First-principles data

r²SCAN+U predicts that CrVO4H [Pm, no. 6] has a ρ of 4.47 g/cm³ and a decomposition energy (negative if stable) of 19 meV atom⁻¹.
PBE predicts that Zn2La [Fd-3m, no. 227] has a ρ of 6.98 g/cm³, a cohesive energy of 2.48 eV/atom and a DOS at EF of 0.48 per eV per atom.
HSEsol gives InLaSe2 [Amm2, no. 38] a formation enthalpy of -1.57 eV/atom.
HSE06 predicts that Cs2SnI3Br3 [R3m] has a calculated smallest direct band-gap energy Eg,dir of 1.29 eV. When Cs2SnI3Br3 (cubic, Fm-3m) is measured, the band gap is 1.43 eV.
r²SCAN+rVV10 predicts that AgLaSeI2 [R-3m, no. 166] has a ρ of 5.36 g/cm³ and a cohesive energy of 3.93 eV/atom.
r²SCAN+rVV10 gives Cu2B2SeS3 [C2, no. 5] a volume per atom of 14.6 A^3/atom.
r²SCAN+U+rVV10 gives MnSbF8 [C2/c, no. 15] a site magnetic moment (max.) of 3.17 μB and a ferromagnetic stabilization energy relative to the lowest competing magnetic order of -1 meV per magnetic atom.
HSE06 gives SnAg2Te3 [P-3m1, no. 164] a calculated bandgap of 0.00 eV. Experiment gives SnAg2Te3 (phase not stated) a band gap of 0.08 eV (electrical).
r²SCAN+rVV10 gives Re2MoRbAs3 [P21/m, no. 11] a formation enthalpy of -0.29 eV/atom.
r2SCAN predicts that HfCoGe [Pnma] has a ρ of 11.36 g/cm³, a decomposition energy (negative if stable) of -75 meV atom⁻¹, a cohesive energy of 5.62 eV/atom and a DOS at EF of 0.41 per eV per atom.
r²SCAN+rVV10 gives NaGeOsO5 [C2/c, no. 15] a ρ of 6.35 g/cm³, a decomposition energy (negative if stable) of 13 meV atom⁻¹ and a cohesive energy of 5.12 eV/atom.
r2SCAN gives Eu2H6BCl [Cm, no. 8] a site magnetic moment (max.) of 6.72 μB, a net magnetization of 1.34 T and a ferromagnetic stabilization energy relative to the lowest competing magnetic order of 1 meV per magnetic atom.
r²SCAN+rVV10 predicts that MgK2SiSe4 [I-42m, no. 121] has a volume per atom of 26.0 A^3/atom.
r2SCAN predicts that LiSiBO4 [I-4] (no spin) has a ρ of 2.77 g/cm³ and a cohesive energy of 6.17 eV/atom.
r²SCAN+rVV10 gives BiNaO2 [C2/c, no. 15] a volume per atom of 15.1 A^3/atom. When BiNaO2 (C2/c) is measured, the volume is 15.60 Å³/atom (diffraction).
rev-vdW-DF2 predicts that GaAsTe [P21] has a formation enthalpy of -0.16 eV/atom.
r2SCAN predicts that ReCoB [Pnma] has a shear modulus of elasticity of 148 GPa and an E-modulus of 392 GPa.
r2SCAN gives PuNa4O5 [I4/m, no. 87] a formation enthalpy of -2.27 eV/atom.
r²SCAN+U gives Ca2CeYO5 [Cmcm] a calculated smallest direct band-gap energy Eg,dir of 0.89 eV.
r2SCAN predicts that Ga5NiNp [P4/mmm, no. 123] has a site magnetic moment (max.) of 3.41 μB, a net magnetization of 0.00 T, an absolute value of the spin polarization at EF of 0.0 % and a ferromagnetic stabilization energy relative to the lowest competing magnetic order of -124 meV per magnetic atom.
r2SCAN predicts that CsSiI3 [R3m, no. 160] has a compression modulus of 9 GPa.
r2SCAN predicts that FeCoB [P6222] has a ρ of 7.87 g/cm³, a decomposition energy (negative if stable) of 39 meV atom⁻¹, a cohesive energy of 5.41 eV/atom and a DOS at EF of 0.45 per eV per atom.
the Hubbard-I limit (on PBEsol, with multiplets scaled to measurement) predicts that EuBa2SbO6 [R-3, no. 148] has an energy to transfer an electron from the filled bands into the 4f shell of 3.3 eV and a rare-earth valence (Hubbard-I) of 3.
r2SCAN predicts that CeNiSi2 [Cmcm] has a ρ of 6.20 g/cm³, a decomposition energy (negative if stable) of -42 meV atom⁻¹, a cohesive energy of 5.34 eV/atom and a DOS at EF of 0.88 per eV per atom. As measured, CeNiSi2 (Cmcm) has a density of 6.12 g/cm³ (CeNiSi2 type, X-ray density, X-ray diffraction).